crystal & space group & case & measured & theory & volume [Å³/atom] \\
\hline
rock-salt hafnium nitride & - & - & volume 11.53 Å³/atom (diffraction) & MS2 & 11.4 \\
Zr2PdPtGeSi & Pmm2 & - & - & PET-OMat-S (machine-learned potential) & 19.4 \\
Mn2FeB2O6 & Pnnm & - & - & PBE+U & 10.7 \\
MgGeO2 & P4mm & - & - & rev-vdW-DF2 & 15.5 \\
Bi$_{5}$SbSe$_{6}$ & P3m1, #156 & - & - & PBE+D3(BJ) & 28.7 \\
Rb$_{2}$KInF$_{6}$ & Fm-3m, #225 & - & volume 18.78 Å³/atom (298 K, diffraction) & SevenNet-l3i5 (machine-learned potential) & 20.1 \\
zinc oxide & F-43m, #216 & - & ZnO (P63mc): volume 11.90 Å³/atom (293 K, diffraction) & PBE+D3(BJ) & 12.1 \\
MgSnSSe & P-6m2, #187 & 6 GPa & - & rev-vdW-DF2 & 25.8 \\
CaMg$_{2}$Sb$_{2}$ & P-3m1, #164 & - & volume 28.51 Å³/atom (diffraction) & PET-MAD-S 1.6 (machine-learned potential) & 28.4 \\
RuPtGeSi & P2$_{1}$, #4 & +3% equibiaxial strain in (010) & - & PBE & 14.8 \\
ordered Sr$_{0.5}$Ca$_{0.5}$O & P-6m2, #187 & +2% strain applied along the [1-100] axis & - & PET-OMAD-S+D3(BJ) (machine-learned potential) & 14.7 \\
B2NP & Pmm2 & at 1 GPa & - & LDA & 11.5 \\
M'-YTaO4 & P2/c & - & volume 12.21 Å³/atom (diffraction) & PET-MAD-S 1.6 (machine-learned potential) & 12.3 \\
MoVS$_{2}$Se$_{2}$ & P3m1, #156 & - & - & PBE+D3(BJ) & 18.1 \\
Al$_{7}$N$_{2}$P$_{3}$As$_{2}$ & Cm, #8 & - & - & PBEsol & 17.5 \\
YGaN$_{2}$ & P-4m2, #115 & - & - & LDA & 14.2 \\
Pb$_{3}$SnO & Pm-3m, #221 & - & - & PBEsol & 25.0 \\
zinc-blende indium arsenide & F-43m, #216 & +1% equibiaxial strain in (001) & unstrained InAs (F-43m): volume 27.79 Å³/atom (diffraction) & PBE+D3 & 29.4 \\
ordered Sc$_{0.5}$Al$_{0.5}$N & P4/mmm, #123 & +0.8% equibiaxial strain in (110) & - & PBEsol & 10.1 \\
NaAgTe & P4/nmm, #129 & - & - & r2SCAN & 25.6 \\
Zr2GeSiO8 & I-4 & -0.8% uniaxial strain along [100] & - & rigid-ion Morse (force field) & 10.2 \\
aluminum tantalate & P-4m2, #115 & - & AlTaO4 (C2/m): volume 11.73 Å³/atom (diffraction) & MACE-MPA-0 (machine-learned potential) & 10.2 \\
HfNbC$_{2}$ & P4/mmm, #123 & - & - & PBEsol & 11.6 \\
yttrium platinum antimonide & F-43m, #216 & -1% equibiaxial strain in (001) & unstrained YPtSb (F-43m): volume 23.05 Å³/atom (diffraction) & PBE & 23.9 \\